First-principles data

Task: estimate the GFN1-xTB (tight binding) result for SnSiGe2 [P3m1] (-0.8% biaxial strain in the (0001) plane).
Answer: E_strained − E_unstrained 1.273 meV/atom and direction-averaged in-plane stress σ_ip (positive for tension) -0.972 GPa

Q: What does PBE+D4 give for BaBiO2Cl [Cmcm] (remark: doubtful)?
A: The m_e* is 0.86 m0.

Q: What does r²SCAN give for MnPtSb [F-43m]?
A: The density of states within about 0.2 eV of the Fermi energy is 0.303 states/eV per atom, the Fermi-surface average of v_F is 8.127 10⁵ m/s, the spin polarization ratio near the Fermi energy is 41.95 % and the maximum local spin moment is 4.121 μB.
When it is measured, the ordered moment is 4.02 μB (for Mn, the spin part alone, by x-ray magnetic circular dichroism).

Task: estimate the revTPSS result for the sodium chromium oxide NaCrO2 [No. 12] (-4.5% biaxial strain parallel to (001)) (remark: doubtful).
Answer: m_e* 1.63 m0

Q: What does r²SCAN give for ordered Sn0.125Si0.375Ge0.5 [No. 8] (-0.75% biaxial strain parallel to (100))?
A: The maximum distance from Ge to its first-shell neighbors is 2.592 Å and the lattice strain perpendicular to the (100) planes is 0.225 %.

Q: What does DFT-LDA give for PbGe2C [No. 160] (+0.8% biaxial strain parallel to (11-20))?
A: The atomic volume is 20 Å³ per atom.

Q: What does vdW-DF-C09 give for the gold bismuth sulfide AuBiS2 [No. 38]?
A: The atomic volume is 22 Å³ per atom.

Q: What does SevenNet-l3i5 (machine-learned potential) give for PbMgSeTe [No. 160]?
A: The min. optical phonon freq. at Γ (imag. as negative) is 49.83 cm⁻¹.

Q: What does SCAN give for the titanium molybdenum telluride TiMoTe4 [No. 11] (-3% biaxial strain parallel to (001))?
A: The density of states within about 0.4 eV of the Fermi energy is 0.399 states/eV per atom.

Task: estimate the GGA-PBEsol result for the zirconium molybdenum oxide ZrMoO5 [No. 107].
Answer: lattice parameter a 5.261 Å, lattice constant c 9.681 Å, volumetric mass density 3.311 g/cm^3, average nearest-neighbour interatomic distance 1.853 Å, shortest O–neighbor distance in the first coordination shell 1.794 Å and maximum distance from O to its first-shell neighbors 2.018 Å

Task: estimate the GGA-PBEsol result for ordered MgSe0.4Te0.6 [No. 119] (remark: doubtful).
Answer: m_h* (harmonic average over directions) 0.459 m0

Task: estimate the GGA-PBE result for Ge9C [No. 160] (remark: without LO-TO splitting).
Answer: highest optical phonon frequency at Γ 591 cm⁻¹

Q: What does r²SCAN give for Ta2Nb3C2N3 [No. 38] (-1% biaxial strain parallel to (001))?
A: The computed band gap is 0.0 eV.

Q: What does GGA-PBE give for the Cu-Co-Ag compound Cu2CoAg [No. 47]?
A: The formation energy is 0.2 eV atom⁻¹.

Q: What does MACE-MPA-0 (machine-learned potential) give for the indium gallium aluminum oxide InGaAl2O6 [No. 8] (-0.5% biaxial strain parallel to (001))?
A: The E_strained − E_unstrained is 0.396 meV/atom and the direction-averaged in-plane stress σ_ip (positive for tension) is -1.146 GPa.

Task: estimate the PET-OMat-S (machine-learned potential) result for the strontium calcium titanium oxide Sr7CaTi8O24 [No. 221] (+1% biaxial strain parallel to (111)).
Answer: E_strained − E_unstrained 2.530 meV/atom and direction-averaged in-plane stress σ_ip (positive for tension) 3.308 GPa

Q: What does r²SCAN give for the cadmium tin mercury selenide CdSnHg2Se4 [No. 47]?
A: The atomic volume is 24 Å³ per atom.

Task: estimate the GGA-PBEsol result for the gallium aluminum nitride Ga2AlN3 [No. 156] (+4.5% biaxial strain parallel to (0001)).
Answer: computed lowest direct band-gap energy E_dir 1.613 eV
Experiment gives Ga2AlN3 (alloy, P63mc) a band gap of 4.09 eV (film, photoluminescence peak).

Task: estimate the GGA-PBEsol result for the Al-Nb-Mo-Co compound AlNb2Mo3Co7 [No. 160].
Answer: atomic volume 13 Å³ per atom

Task: estimate the SevenNet-0 (machine-learned potential) result for GeSi2N4 [No. 122].
Answer: formation energy -0.7 eV atom⁻¹

Q: What does GGA-PBE give for the Au-Cu-Sn compound AuCuSn8 [No. 21]?
A: The lattice parameter a is 6.655 Å, the lattice constant b is 11.72 Å, the lattice constant c is 6.534 Å, the volumetric mass density is 7.889 g/cm^3, the average nearest-neighbour interatomic distance is 2.822 Å and the shortest Cu–neighbor distance in the first coordination shell is 2.804 Å.

Q: What does GGA-PBEsol give for Pb7SnS4Se4 [Cmmm] (-1.5% biaxial strain in the (100) plane)?
A: The lattice parameter a is 8.551 Å, the lattice constant b is 16.64 Å, the lattice constant c is 5.920 Å, the volumetric mass density is 7.939 g/cm^3, the average nearest-neighbour interatomic distance is 2.949 Å and the shortest Pb–neighbor distance in the first coordination shell is 2.960 Å.

Task: estimate the rVV10 result for the rubidium potassium aluminum fluoride RbKAl2F8 [No. 65].
Answer: computed band gap 6.8 eV

Q: What does DFT-LDA give for the niobium tungsten silicide Nb3WSi2 [No. 5]?
A: The density of states within about 0.4 eV of the Fermi energy is 0.733 states/eV per atom.